{"formula": "Ga2BeTe2", "sg": "Pnna", "xc": "r2SCAN+rVV10", "formation enthalpy [eV/atom]": -0.29}
{"formula": "WGa2N4", "sg": "P4_122", "xc": "DFT (r2SCAN)", "formation enthalpy [eV/atom]": -0.30}
{"formula": "Fe2YSiC", "sg": "Cmcm", "xc": "DFT-PBEsol", "magnetic moment [μB/atom]": 0.00}
{"formula": "MnTiTe2", "sg": "Pmna", "xc": "r2SCAN+rVV10", "maximum atomic magnetic moment μ_max [μB]": 3.73, "magnetization [T]": 0.00, "magnitude of the spin polarisation of the Fermi-level density of states [%]": 0.00, "energetic preference for ferromagnetism over the lowest-lying alternative ordering [meV per magnetic atom]": -5}
{"formula": "MgTi4Mn2", "sg": "I4/mmm", "case": "double counting: fixed, bands: r2scan, kelvin: 600", "xc": "r2SCAN+DMFT at 600 K with a fixed double counting", "proportion of states on the magnetic ions at the poorer edge of the DMFT band gap, defined as 0 if the gap is absent or set by a broad band [%]": 0.00}
{"formula": "Zn3AgO4", "sg": "P4_2/mmc", "case": "double counting: following, bands: r2scan, kelvin: 600", "xc": "r2SCAN+DMFT at 600 K, paramagnetic", "paramagnetic bandgap Eg calculated with DMFT [eV]": 0.0, "largest screened local moment along one axis from paramagnetic DMFT [μB]": 0.25, "max. local √⟨m_z²⟩ (DMFT) [μB]": 0.66}
{"formula": "Ta2HfC2", "sg": "R-3m", "xc": "DFT (r2SCAN)", "magnetic moment [μB/atom]": 0.00}
{"formula": "Y7B", "sg": "P2_1", "xc": "DFT (r2SCAN)", "volume per atom [Å³/atom]": 30.9}
{"formula": "Cd3Pr(110) surface", "sg": "Fm-3m", "xc": "DFT (r2SCAN)", "surface energy σ [J m⁻²]": 0.82}
{"formula": "In2Zn3O4", "sg": "I-4m2", "xc": "DFT (r2SCAN)", "volume per atom [Å³/atom]": 15.6}
{"formula": "OsAlO4", "sg": "P2_1/c", "xc": "hybrid DFT (HSE06)", "calculated energy band gap [eV]": 1.74}
{"formula": "CrV2B6", "sg": "P6/mmm", "xc": "DFT (r2SCAN)", "ρ_calc [g/cm³]": 5.16, "signed distance to the hull of all other phases (positive above) [meV per atom]": -4, "energy of cohesion [eV/atom]": 6.17, "N(EF) [per eV per atom]": 0.30}
{"formula": "GaInSc6B2", "sg": "Fm-3m", "xc": "DFT (r2SCAN)", "ρ_calc [g/cm³]": 3.94, "signed distance to the hull of all other phases (positive above) [meV per atom]": 139, "energy of cohesion [eV/atom]": 4.63, "N(EF) [per eV per atom]": 0.86}
{"formula": "WSi2O7", "sg": "P4bm", "xc": "r2SCAN+rVV10", "magnetic moment [μB/atom]": 0.00}
{"formula": "MgSO3·5H2O", "sg": "P1", "xc": "r2SCAN+rVV10", "formation enthalpy [eV/atom]": -1.32}
{"formula": "Fe4SrC3", "sg": "P4/mmm", "xc": "DFT (r2SCAN)", "maximum atomic magnetic moment μ_max [μB]": 2.11, "magnetization [T]": 0.00, "magnitude of the spin polarisation of the Fermi-level density of states [%]": 0.00, "energetic preference for ferromagnetism over the lowest-lying alternative ordering [meV per magnetic atom]": -118}
{"formula": "Mn4Si3", "sg": "P-31m", "xc": "DFT (r2SCAN)", "ρ_calc [g/cm³]": 5.81, "signed distance to the hull of all other phases (positive above) [meV per atom]": 85, "energy of cohesion [eV/atom]": 4.12, "N(EF) [per eV per atom]": 0.43}
{"formula": "GeTcO4(100) surface", "sg": "P2_1/c", "xc": "DFT (r2SCAN)", "remark": "may be polar", "surface energy σ [J m⁻²]": 1.57}
{"formula": "BiSnY2", "sg": "Cmcm", "xc": "DFT (r2SCAN)", "ρ_calc [g/cm³]": 7.08, "signed distance to the hull of all other phases (positive above) [meV per atom]": 14, "N(EF) [per eV per atom]": 0.34}
{"formula": "elpasolite CrNaRb2F6", "xc": "r2SCAN+U", "volume per atom [Å³/atom]": 14.8, "experiment": "volume = 14.91 Å³/atom (diffraction)"}
{"formula": "WZrN2", "sg": "P2_1/m", "xc": "DFT (r2SCAN)", "formation enthalpy [eV/atom]": -0.96}
{"formula": "PtNi", "sg": "I4_1/amd", "xc": "DFT (r2SCAN)", "volume per atom [Å³/atom]": 13.1}
{"formula": "Sn2Sr5Ge", "sg": "I4/m", "xc": "DFT (r2SCAN)", "formation enthalpy [eV/atom]": -0.69}
{"formula": "Al4RhLaSi2", "sg": "P4/mmm", "xc": "the RPA on formation and cohesion (on r2SCAN's orbitals)", "formation energy E_f at the RPA level [eV/atom]": -0.63}